Calculations on NbW2Mo3 (space group C2/m) (+0.8% biaxial strain in the (010) plane) with GGA-PBEsol yield a mean atomic volume of 15.9 Å³ per atom. With GGA-PBE, we obtain for kagome LuMn6Sn6 (space group P6/mmm) (+1% biaxial strain in the (0001) plane) a mean atomic volume of 17.8 Å³ per atom. Calculations on zinc-blende GeC (space group F-43m) (-1.5% biaxial strain in the (110) plane) with PET-OMAD-S (machine-learned potential) yield a mean atomic volume of 11.6 Å³ per atom. Experimentally, Mo1 P1 (P-6m2) has a volume of 14.35 Å³/atom (diffraction). With rev-vdW-DF2, we obtain for Mo1 P1 (space group P6_3/mmc) a mean atomic volume of 14.4 Å³ per atom. When MgO (Fm-3m) is measured, the volume is 9.34 Å³/atom (diffraction). Calculations on B4 MgO with PBE+D3(BJ) yield a mean atomic volume of 11.9 Å³ per atom. Experiment gives unstrained CrSi2 (P6422) a volume of 12.02 Å³/atom (diffraction). Calculations on CrSi2 (space group P6422) (-1.2% uniaxial strain along [0001]) with r²SCAN yield a mean atomic volume of 11.5 Å³ per atom. Calculations on Br6 Cs2 Hf1 Mg1 (space group P-3m1) with GGA-PBEsol yield a mean atomic volume of 31.9 Å³ per atom. Calculations on Al1 In4 P5 (space group R3m) (-1.2% biaxial strain in the (10-10) plane) with PET-OMat-S (machine-learned potential) yield a mean atomic volume of 24.9 Å³ per atom. With PBE+rVV10L, we obtain for In1 Li1 Lu4 S8 (space group F-43m) a mean atomic volume of 23.6 Å³ per atom. Calculations on PtNiGe2 (space group Pmn21) with WC yield a mean atomic volume of 15.0 Å³ per atom. Calculations on RbHS (space group P21/m) with SevenNet-0 (machine-learned potential) yield a mean atomic volume of 27.4 Å³ per atom. With GFN1-xTB (tight binding), we obtain for S3 W1 (space group P4/nmm) (remark: doubtful: it relaxed to a cell whose proportions differ from the given one's by over 8%) a mean atomic volume of 26.9 Å³ per atom. When unstrained Ba1 S2 Sn1 (P21/c) is measured, the volume is 28.57 Å³/atom (diffraction). Calculations on Ba1 S2 Sn1 (space group P2_1/c) (+3% biaxial strain in the (010) plane) with LDA yield a mean atomic volume of 28.2 Å³ per atom. In the lab, WO3 (P4/ncc) shows a volume of 13.74 Å³/atom (diffraction). Calculations on alpha-WO3 (space group P4/ncc) with GGA-PBEsol yield a mean atomic volume of 13.6 Å³ per atom. Calculations on Al3 N7 Sc2 Y2 (space group R-3m) (+1.2% biaxial strain in the (0001) plane) with GGA-PBE yield a mean atomic volume of 11.3 Å³ per atom. With GGA-PBE, we obtain for Bi1 Cl2 N2 Ta1 (space group Cmmm) a mean atomic volume of 19.2 Å³ per atom.